Calculated properties

Crystal, Space group, Case, Functional, Remark, Result, expt.
ordered Sn0.5Ge0.5S, Cm, -, rSCAN, doubtful: it relaxed to a cell whose proportions differ from the given one's by over 8%, hole effective mass (harmonic mean over directions) 0.179 m0, -
wurtzite GaAs, P63mc, "(0001) biaxial strain, ε_∥ = +3%, ε_⊥ = 0", PBE, without LO-TO splitting, top zone-centre optical mode 232 cm^-1, "GaAs (P63mc): highest zone-centre phonon = 267 cm⁻¹ (nanostructure, Raman scattering at room temperature)"
Nb2ZrHf2N5, R-3m, +1% biaxial strain parallel to (0001), PBE, doubtful, E_strain 3.071 meV per atom, -
WS3, P4/ncc, at 6 GPa, MS2, -, computed band gap E_g 0.0 eV, -
ordered In0.5Ga0.5S, R3m, -, PBEsol+D3, -, computed band gap E_g 0.9 eV, -
Na5NiSO2, P4/mmm, -, PBE, -, V/N 19 Å³/atom, volume = 18.99 Å³/atom (diffraction)
Hf4SSe7, Cm, -2.4% biaxial strain in the (100) plane, MACE-MPA-0+D3(BJ) (machine-learned potential), -, E_strain 11.86 meV per atom; average in-plane stress (tensile positive) -3.524 GPa, -
ordered Ga0.6Al0.4Sb, C2, -, TPSS, -, electron band mass 0.05 m0, -
HfSiO4, Cmmm, P = 6 GPa, SevenNet-0 (machine-learned potential), -, V/N 10 Å³/atom, HfSiO4 (I41/amd) at ambient pressure: volume = 10.73 Å³/atom (diffraction)
Mn2CuAsSe4, Cm, -2% biaxial strain parallel to (001), PBEsol, -, largest atomic spin magnetic moment 3.854 μ_B; E_strain 3.303 meV per atom; average in-plane stress (tensile positive) -1.095 GPa, -
K2SbNbO6, P4/mmm, -, MACE-MPA-0 (machine-learned potential), without LO-TO splitting, top zone-centre optical mode 745 cm^-1, -
Ti5Ge3, P63/mcm, -, PBEsol, -, V/N 16 Å³/atom, volume = 16.06 Å³/atom (diffraction)
ordered Sn0.0625Ge0.0625Si0.875, P-42m, uniaxial strain ε = +4.5% along [001], PBEsol, doubtful: the gap is so narrow that the bands may be crossed or inverted, computed band gap E_g 0.1 eV, -
Cr5Sr2Ba3O14, P-3m1, -, r²SCAN, -, net spin moment 0.0 μ_B/atom, -
hexagonal Gd2O3, P-3m1, -, PBEsol, doubtful, electron band mass 3.09 m0, -
alpha-GeTe, -, -, PBEsol, -, cell length a 4.162 Å; cell parameter along the c axis 10.46 Å; ρ_calc 6.359 g/cc; average nearest-neighbor distance ⟨d_NN⟩ 2.834 Å, "a = 4.162, c = 10.672 Å (polycrystal, 295 K, XRD), density = 6.19 g/cm³ (298 K)"
VAuO2, R-3m, moments aligned ferromagnetically, HSE06, -, computed band gap E_g 0.0 eV, -
Sr3CuFe2O6, P4/mmm, -, PBEsol, -, cell length a 3.874 Å; cell parameter along the c axis 10.29 Å; ρ_calc 5.740 g/cc; average nearest-neighbor distance ⟨d_NN⟩ 2.093 Å, -
ZnCdMg2O4, P4/mmm, -1% biaxial strain parallel to (110), LAK, -, computed minimum vertical band gap 3.307 eV, -
NiGe2, P-3m1, -, PBE, doubtful, Fermi velocity averaged over the Fermi surface 8.258 10⁵ m/s, -
ordered Ge0.5Si0.5O2, Cmmm, P = 6 GPa, GW (G₀W₀@PBE), -, computed band gap E_g 5.5 eV, -
TaLaBa2O6, R-3, -, MACE-MPA-0 (machine-learned potential), -, V/N 17 Å³/atom, -
Ta, Im-3m, -, RPBE, -, incompressibility 196 GPa, bulk modulus = 200 GPa (300 K)
Pb3Sn3Si2, P3m1, uniaxial strain ε = +1% along [1-100], PBE, -, avg. transverse strain ε_T -0.240 %, -